[HSE] CdBeGe2As4 (space group I-4, tetragonal): computed E_g (direct) = 1.10 eV, computed E_g^SOC = 0.90 eV, density = 5.24 g/cm3, E_hull (compound itself excluded from the hull) = 41 meV per atom
[r2SCAN+U] SnFeLaCaO6 (space group P2_1, monoclinic): e_33,max = 0.75 C/m2, maximum longitudinal piezoelectric strain coefficient = 3.4 pC/N, largest shear piezoelectric strain constant = 6.6 pC/N, hydrostatic piezoelectric coefficient d_h = 2.1 pC/N, minimum principal piezoelectric strain coefficient for a field along the polar axis = -0.5 pC/N, largest transverse piezoelectric stress coefficient e31,f of a film clamped in plane = 0.49 C/m2
[r²SCAN] ordered GeTe0.5Se0.5 (space group P2_1/m, monoclinic): compression modulus = 23 GPa [measured: GeTe0.5Se0.5 (alloy, R3m): bulk modulus 43 GPa (synchrotron powder XRD in a diamond anvil cell)]
[rev-vdW-DF2] Nb3Se2 (space group I4/mmm, tetragonal): volume per atom = 19.5 Å^3/atom
[r²SCAN] Ga2Cr4CN (space group P-3m1, trigonal): C* = 2, lightness L* = 75.5, colour coordinate a* = -1, b* color value (+ yellow, − blue) = 2, minimum plasma frequency over polarization directions = 1.45 eV, ratio of the second-largest to the largest principal plasma energy = 0.89
[r²SCAN] Pd3Mo (space group R-3m, rhombohedral), (0001) surface plane: surface energy σ = 1.40 J/m2
[r²SCAN] TaGdB4 (space group P6/mmm, hexagonal), (10-12) surface plane: electron work function = 3.67 eV
[r²SCAN] Cu2MgSiSe4 (space group Pmn21): κ_L along the highest-κ direction at 300 K (r2SCAN, BTE) = 3.71 W m-1 K-1
[at 0 K, r2SCAN] chalcopyrite lithium aluminum telluride: max. clamped EO coefficient r_ij = 2.54 pm/V, constant-strain EO figure of merit n³r in the most favorable direction = 33.2 pm/V, maximum clamped n³r/ε (ε along the applied field) = 4.34 pm/V
[r2SCAN+rVV10] Au3Sr2As (space group Fmmm, orthorhombic): ΔH_f = -0.86 eV/atom
[r2SCAN+rVV10] Ra2Mn2Sb2O (space group P63/mmc): largest atomic magnetic moment = 3.72 μB, magnetization = 0.00 T, E(lowest non-FM order) − E(FM) = -88 meV per magnetic atom
[r2SCAN+rVV10] antiperovskite AlLa3C: compression modulus = 59 GPa
[r²SCAN] BeCa2Si2O7 (space group P-42_1m, tetragonal): high-frequency dielectric constant ε_∞ = 2.85, lowest optical phonon frequency at Γ = 93 cm^-1, ω_max(Γ) with LO–TO splitting = 1107 cm^-1, mean wavenumber of the polar vibrational modes = 222 cm^-1
[r²SCAN] AlCu2 (space group Cmcm, orthorhombic), (021) surface plane: electron work function = 4.67 eV
[r²SCAN] Os6Sr4O19 (space group I23, cubic): compression modulus = 135 GPa
[HSE] Hf2CN4 (space group P-3m1, trigonal): computed E_gap = 3.53 eV